When ordered In<sub>0.8</sub>Al<sub>0.2</sub>Sb in I-4, #82 is calculated with SevenNet-0 (machine-learned potential), the volume is 35 Å^3/atom.
We ran GGA-PBE on V2S5 in Cmmm and found that its mean density of states in a window of roughly ±0.2 eV centred on E<sub>F</sub> is 0.515 states/eV per atom, its spin polarisation in the vicinity of the Fermi level is 15.08 % and its largest atomic spin magnetic moment is 0.634 μB.
We ran PET-OMat-S (machine-learned potential) on TaNbRu6 in P4/mmm (remark: without LO-TO splitting) and found that its highest-frequency Γ mode without LO–TO splitting is 195 cm-1.
When marcasite-type RuSb2 in Pnnm (+2.4% biaxial strain in the (001) plane) is calculated with vdW-DF-C09, the volume is 22 Å^3/atom. Experimentally, unstrained RuSb2 (Pnnm) has a volume of 21.05 Å³/atom (diffraction).
When GaNbCS in R3m, #160 is calculated with GGA-PBEsol, the mean density of states in a window of roughly ±0.2 eV centred on E<sub>F</sub> is 0.193 states/eV per atom and the average Fermi velocity is 4.177 10⁵ m/s.
We ran HSE06@PBE on B3N2P in Cm and found that its theoretical E<sub>gap</sub> is 2.0 eV.
We ran GGA-PBE on K2CdSiSe4 in I-4 (+1.5% uniaxial strain along [110]) and found that its lowest q = 0 optical phonon frequency ν<sub>opt</sub> (minus sign if imaginary) is 35.14 cm-1.
We ran MACE-MPA-0 (machine-learned potential) on ordered Ge<sub>0.25</sub>Si<sub>0.75</sub> in Cm, #8 (ε_[001] = +2%, uniaxial) and found that its E(ε) − E(0) is 2.518 meV atom⁻¹ and its uniaxial stress (+ tensile, − compressive) is 1.813 GPa.
We ran GGA-PBEsol on the cesium yttrium oxide CsYO<sub>2</sub> in P6<sub>3</sub>/mmc, #194 (P = 4.5 GPa) and found that its cell parameter a is 3.454 Å, its unit-cell edge length c is 13.23 Å, its mass density is 6.165 g cm⁻³, its avg. NN distance r<sub>NN</sub> is 2.454 Å, its shortest Cs–X distance (X in the first shell) is 2.966 Å and its first-shell Cs bond distance (max.) is 2.966 Å.
When NiPbC in F-43m is calculated with GGA-PBE, the E<sub>form</sub> is 1.5 eV/atom.
We ran MACE-MPA-0 (machine-learned potential) on Na4RhO4 in I4/m (remark: without LO-TO splitting) and found that its highest-frequency Γ mode without LO–TO splitting is 600 cm-1.
We ran LAK on zinc-blende AlAs in F-43m and found that its theoretical E<sub>gap</sub> is 2.2 eV. In experiments on it, the band gap is 2.16 eV.